Calculated properties

Ba$_{10}$CaLa (#139) was studied in r2SCAN meta-GGA, where its energy of formation equals 0.1 eV per atom.
HgCd3S3Se (R3m) was studied in BEEF-vdW, where its energy of formation equals -0.5 eV per atom.
hexagonal Pd2Ge (P-62m) was studied in r2SCAN+SOC, where its energy of formation equals -0.5 eV per atom.
InGaScAsS$_3$ (#8) was studied in DFT-LDA, where its energy of formation equals -0.8 eV per atom.
CaPtGeH (#129) was studied in SCAN (remark: doubtful: it includes the strain energy of another functional's geometry), where its energy of formation equals -0.8 eV per atom.
Within r2SCAN meta-GGA, ZrRuAl (Cmcm) is found to have an energy of formation of -0.7 eV per atom.
Within DFT-LDA, ZrRuAg2 (I4/mmm) is found to have an energy of formation of -0.2 eV per atom.
ordered IrBiSe$_{0.75}$S$_{0.25}$ (#146) was studied in WC (remark: doubtful: it includes the strain energy of another functional's geometry), where its energy of formation equals -0.3 eV per atom.
Within DFT (PBEsol), InAl2B2As5 (Imm2) is found to have an energy of formation of -0.1 eV per atom.
Within HSE06 hybrid DFT, CdGa3 (P4/mmm) (remark: doubtful: it includes the strain energy of another functional's geometry) is found to have an energy of formation of 0.1 eV per atom.
ordered Ge$_{0.75}$Sn$_{0.25}$ (#164) was studied in TPSS, where its energy of formation equals 0.0 eV per atom.
BiGa3Se6 (Pm) was studied in HSE06+D3(BJ), where its energy of formation equals -0.5 eV per atom.
Ca4YScSe6 (C2/m) was studied in r2SCAN-L, where its energy of formation equals -2.0 eV per atom.
CaRuPtSi2 (I-4m2) was studied in MACE-MPA-0 (machine-learned potential), where its energy of formation equals -0.9 eV per atom.
Within SCAN+rVV10, Hf$_3$S$_3$Se$_2$Te (#146) is found to have an energy of formation of -1.5 eV per atom.
GaAl$_2$P$_2$Sb (#119) was studied in vdW-DF-cx (remark: doubtful: it includes the strain energy of another functional's geometry), where its energy of formation equals -0.3 eV per atom.
Within HSE06 hybrid DFT, CsNaZnO2 (C2/c) is found to have an energy of formation of -1.3 eV per atom.
CsRbSe (#131) was studied in r2SCAN meta-GGA, where its energy of formation equals -1.3 eV per atom.
Within r2SCAN-L, Al$_2$RuPd (#225) is found to have an energy of formation of -0.8 eV per atom.
Within r2SCAN+rVV10, NaMgSb (#129) is found to have an energy of formation of -0.6 eV per atom.
Experimentally, La2Zr2O7 (Fd-3m) has a formation enthalpy of -4102 kJ/mol (powder, 298 K, high-temperature oxide melt drop solution calorimetry). Within r2SCAN+rVV10, La$_2$Zr$_2$O$_7$ (#12) (remark: doubtful: it includes the strain energy of another functional's geometry) is found to have an energy of formation of -3.7 eV per atom.
Within PBEsol+D3(BJ), BeZn$_2$STe$_2$ (#186) is found to have an energy of formation of -0.5 eV per atom.
ZrTaAlC (#187) was studied in PET-MAD-S 1.6 (machine-learned potential), where its energy of formation equals -0.7 eV per atom.
Within DFT (PBEsol), ordered Cd$_{0.25}$Hg$_{0.75}$HBr (#1) is found to have an energy of formation of -0.4 eV per atom.